Simulation summary

crystal  symmetry  system  theory  remark  result  measured
KTi2NbO6  C2/m, monoclinic  -  DFT-PBEsol  -  calculated band gap 0.18 eV  -
TiIrCuIn  F$\bar{4}$3m  -  SCAN  -  density of states within about 0.2 eV of the Fermi level 0.777 states/eV per atom; mean Fermi velocity 3.191 10⁵ m/s  -
SrAg$_6$As$_2$  P4/mmm  external pressure of 3 GPa  DFT-HSE06  -  density of states within about 0.2 eV of the Fermi level 0.227 states/eV per atom  -
CH$_4$N$_2$O  Pnma  -  PBEsol+D3(BJ)  doubtful  mean electron mass 1.35 electron masses  -
CrRuP  Pnma  external pressure of 7.5 GPa  r2SCANh  -  calculated smallest direct gap 0.651 eV; largest spin moment on one atom 3.385 μB; median energy of the optical transitions 2.589 eV  -
β-GaSe  P63/mmc  +1% uniaxial strain along [0001]  TASK  -  median energy of the optical transitions 5.999 eV  -
LiAuAl$_2$Se$_4$  I$\bar{4}$2m  -  DFT-HSE06  -  mean electron mass 0.21 electron masses  -
AgAlS$_2$  P4$_2$/m  -  r2SCAN+D3(BJ)  -  calculated smallest direct gap 3.427 eV  AgAlS2 (I-42d): band gap = 3.13 eV (single crystal, room-temperature gap)